{"formula": "PbGe4S2Se3", "sg": "R3m", "xc": "r2SCAN", "remark": "doubtful", "hole conductivity effective mass (directional harmonic mean) [m_e]": 0.401}
{"formula": "BaEu4Cd", "sg": "P4/mmm", "case": "on the lattice of BaEu4Y", "xc": "PBEsol", "wavenumber of the lowest-lying optical phonon at the Brillouin zone centre (negative if imaginary) [cm-1]": 32.08}
{"formula": "Cu2CdGeS2Se2", "sg": "Fmm2", "xc": "HISS", "V/N [Å³ per atom]": 21.4}
{"formula": "V3CuN", "sg": "Pm-3m", "xc": "SOGGA11", "ΔHf [eV/atom]": -0.55}
{"formula": "Ca2NiAuIn4 intermetallic", "sg": "Amm2", "xc": "MACE-MPA-0 (machine-learned potential)", "bulk modulus [GPa]": 49}
{"formula": "PtCd", "sg": "P4/nmm", "xc": "r²SCAN+SOC", "ΔHf [eV/atom]": -0.14}
{"formula": "ZrV2TaN4", "sg": "P2/m", "xc": "PBEsol", "remark": "doubtful: the run may have ended in a false, metastable or unconverged electronic or spin state", "DOS near EF (about ±0.2 eV) [states/eV per atom]": 0.551, "spin polarization ratio near the Fermi energy [%]": 9.86, "largest local magnetic moment (spin contribution) [μB]": 0.582}
{"formula": "NbRhAl2 intermetallic", "sg": "P4/mmm", "xc": "HSE06", "calculated bandgap [eV]": 0.00}
{"formula": "Ga2SeTe2", "sg": "Imm2", "case": "+3% biaxial strain in the (001) plane, other dimensions held", "xc": "LAK", "calculated bandgap [eV]": 1.54, "measured": "unstrained Ga2SeTe2 (defect zincblende, vacancies without long-range order, F-43m): band gap = 1.27 eV (optical transmission and reflectance)"}
{"formula": "strontium nickel silicide (SrNi2Si2)", "sg": "I4/mmm", "xc": "HSE06", "DOS near EF (about ±0.2 eV) [states/eV per atom]": 0.411}
{"formula": "TaZnGa2 intermetallic", "sg": "P4/mmm", "xc": "MS1", "V/N [Å³ per atom]": 15.2}
{"formula": "In3Sn", "sg": "Pmmn", "xc": "PET-OMAD-S (machine-learned potential)", "remark": "doubtful: it relaxed to a cell whose proportions differ from the given one's by over 8%", "bulk modulus [GPa]": 43}
{"formula": "calcium beryllium zinc oxide (CaBeZn2O4)", "sg": "I-42m", "xc": "PBE0", "V/N [Å³ per atom]": 10.9}
{"formula": "Ga4BSb5", "sg": "Imm2", "xc": "PBEsol", "wavenumber of the lowest-lying optical phonon at the Brillouin zone centre (negative if imaginary) [cm-1]": 46.52}
{"formula": "BaAu2AgZn2 intermetallic", "sg": "C2/m", "xc": "PET-OMat-S (machine-learned potential)", "V/N [Å³ per atom]": 22.8}
{"formula": "ZnPt2Ga intermetallic", "sg": "I4/mmm", "xc": "PET-OMat-S (machine-learned potential)", "V/N [Å³ per atom]": 14.9}